First-principles data

According to PBEsol, VNbO4 in Cmmm, no. 65 has a volume of 11 Å³ per atom.

According to PBE+D3(BJ), NbSSe in P-6m2, no. 187 (+1.5% uniaxial strain along [0001]) has a volume of 20 Å³ per atom.

In experiments on unstrained CsO (Immm), the volume is 26.11 Å³/atom (diffraction). At the PBEsol level, cesium peroxide (CsO) in Immm, no. 71 (+2% uniaxial strain along [001]) shows a volume of 26 Å³ per atom.

According to MACE-MPA-0 (machine-learned potential), Co4GeSn in P-6m2, no. 187 has a shear modulus (Hill average) of 40.15 GPa, a Young's modulus (Hill average) of 112.2 GPa, an elastic constant C11 of 273.5 GPa, an elastic constant C12 of 196.2 GPa, an elastic constant C13 of 97.96 GPa and an elastic constant C33 of 315.4 GPa.

At the PET-MAD-S 1.6 (machine-learned potential) level, SrGaAl2Si in P-3m1, no. 164 (remark: without LO-TO splitting) shows a top optical phonon of 353 cm⁻¹.

At the PBEsol level, NbRu3O8 in Cmmm, no. 65 shows a density of states within about 0.4 eV of the Fermi level of 0.535 states/eV per atom.

According to B3LYP, HfPtS2Se2 in P2/m, no. 10 has a calculated smallest direct gap of 1.939 eV.

When AsPO5 (P212121) is measured, the volume is 11.14 Å³/atom (diffraction). According to r²SCAN+D3(BJ)-ATM, AsPO5 in Cc has a volume of 14 Å³ per atom.

At the LDA level, W2MoNbS8 in P-6m2, no. 187 shows a calculated band gap of 0.0 eV.

At the LDA level, Nb2O5 in Pmm2 shows a hole mass (harmonic mean over directions) of 1.932 m_e.

At the PET-OMat-S (machine-learned potential) level, V3Mn3Sn2 in P-6m2, no. 187 (remark: without LO-TO splitting) shows a top optical phonon of 300 cm⁻¹.

At the PBE level, Hf2Zr2C3N in R-3m, no. 166 (-1.2% biaxial strain in the (0001) plane) shows a density of states within about 0.2 eV of the Fermi level of 0.175 states/eV per atom, an energy relative to the unstrained cell of 6.135 meV/atom and a mean in-plane stress, positive in tension of -6.620 GPa.

According to MACE-MPA-0 (machine-learned potential), MgCdZn2O4 in P3m1, no. 156 (+2% biaxial strain in the (11-20) plane) has an energy relative to the unstrained cell of 5.495 meV/atom and a mean in-plane stress, positive in tension of 3.343 GPa.

According to PBE, RuPtGeSi in P2_1, no. 4 (+1.5% biaxial strain in the (010) plane) has a volume of 15 Å³ per atom.

According to r²SCAN+D3(BJ), Al8Te2Se3S3 in Cm, no. 8 has a shortest distance from Al to its first shell of neighbours of 2.346 Å and a longest distance from Al to its first shell of neighbours of 2.623 Å.

According to PET-OMat-S (machine-learned potential), CuCoPtNi in Pmmm, no. 47 (remark: without LO-TO splitting) has a top optical phonon of 235 cm⁻¹.

According to PBE, AgNa2N in P4/mmm (remark: doubtful: it includes the strain energy of another functional's geometry) has an energy of formation of 0.2 eV per atom.

According to PBE+D3(BJ), WTiS3Se in P3m1 has a density of states within about 0.4 eV of the Fermi level of 0.271 states/eV per atom.

Experimentally, C (Fd-3m) has a shear modulus of 535 GPa (diamond, Voigt-Reuss-Hill average), a Young's modulus of 1200 GPa (diamond, approximate value), a C11 of 1076 GPa (diamond, 300 K), a C12 of 124 GPa (single crystal, 300 K) and a C44 of 578 GPa (single crystal, 300 K). According to r²SCAN, carbon (C) in Fd-3m, no. 227 has a shear modulus (Hill average) of 551.6 GPa, a Young's modulus (Hill average) of 1178 GPa, an elastic constant C11 of 1118 GPa, an elastic constant C12 of 122.4 GPa and an elastic constant C44 of 590.6 GPa.

According to PBEsol, rock-salt HfC in Fm-3m (at 15 GPa) (remark: without LO-TO splitting) has a top optical phonon of 503 cm⁻¹.

At the PBEsol level, Mg8S7Se in P3m1, no. 156 (-1% uniaxial strain along [0001]) shows a hole mass (harmonic mean over directions) of 0.727 m_e, an energy relative to the unstrained cell of 0.475 meV/atom and a uniaxial stress, positive in tension of -0.649 GPa.

According to optB88-vdW, Ge3BrI5 in P3m1, no. 156 has a bulk modulus of 18 GPa.

According to WC, WMoCo6 in P-6m2, no. 187 (-0.8% biaxial strain in the (11-20) plane) has a density of states within about 0.2 eV of the Fermi level of 0.907 states/eV per atom, a spin polarisation near the Fermi level of -1.46 % and a largest spin moment on one atom of 0.226 μB.

According to PBEsol, Fe2CoNi3B6 in Amm2, no. 38 has a lattice constant a of 2.997 Å, a lattice constant b of 8.545 Å, a lattice constant c of 7.261 Å, a density of 7.350 g/cm³, a mean distance to the nearest neighbour of 1.949 Å and a shortest distance from Co to its first shell of neighbours of 2.087 Å.

At the PET-OMat-S (machine-learned potential) level, InGa2Sb3 in P3m1, no. 156 shows a lowest optical phonon at the zone centre (negative if imaginary) of 23.72 cm⁻¹.

At the PBE level, Ir2Pd2Si3Ge in Pm, no. 6 shows a density of states within about 0.2 eV of the Fermi level of 0.190 states/eV per atom.

In experiments on unstrained CsMgCl3 (P63/mmc), the band gap is 8.5 eV. At the optB88-vdW level, hexagonal CsMgCl3 in P63/mmc (-3% biaxial strain in the (0001) plane) shows a calculated band gap of 5.5 eV.

According to PBE, WRe3B8 in Imm2, no. 44 has a density of states within about 0.4 eV of the Fermi level of 0.259 states/eV per atom.

When CuAl0.5Ga0.5O2 (alloy, R-3m) is measured, the band gap is 2.84 eV (optical absorption). According to HSEsol, Cu2GaAlO4 in Pnnm, no. 58 has a calculated band gap of 3.0 eV.

According to PBEsol, niobium dioxide (NbO2) in C2/m, no. 12 has a density of states within about 0.4 eV of the Fermi level of 0.312 states/eV per atom.

According to PET-OMat-S (machine-learned potential), In4GaAlN6 in P3m1, no. 156 has a shear modulus (Hill average) of 66.13 GPa, a Young's modulus (Hill average) of 170.3 GPa, an elastic constant C11 of 222.9 GPa, an elastic constant C12 of 89.67 GPa, an elastic constant C13 of 78.97 GPa and an elastic constant C33 of 262.6 GPa.

According to PBE+D3(BJ), AgAuS in Cmcm, no. 63 has a transverse speed of sound in a polycrystal of 1.198 km/s and an elastic Debye temperature of 148.8 K.